Within hybrid DFT (HSE06), LaN2Zr in R-3m (+2.25% biaxial strain parallel to (0001)) is found to have a calculated band gap of 0.0 eV. MgCdS2 in P-4m2 (on the lattice of MgCdSe2) was studied in DD-RSH-CAM, where its calculated band gap equals 3.4 eV. Within GLLB-SC, AgB2LiS4 in I-4 (sheared by +3.38% between the [110] and [001] axes) is found to have a calculated band gap of 3.7 eV. C8H8Br4 in P21/c (under 0.5 GPa) was studied in rVV10, where its calculated band gap equals 2.9 eV. Within r2SCANh, LiCuAlGaSe4 in C2 is found to have a calculated band gap of 1.9 eV. Within MGGAC, Sr9Cd4Bi9 in Pbam (+1% biaxial strain in the (010) plane) is found to have a calculated band gap of 0.0 eV. high-temperature cubic Ni3Sn (under 16 GPa) was studied in DFT (r2SCAN), where its calculated band gap equals 0.0 eV. When Ni3Sn (P63/mmc) at ambient pressure is measured, the band gap is 0 eV (metallic, no gap). Within hybrid DFT (HSE06), Ag6CuNi3Ru6 in Fmm2 (sheared by +2.25% between the [001] and [100] axes) is found to have a calculated band gap of 0.0 eV.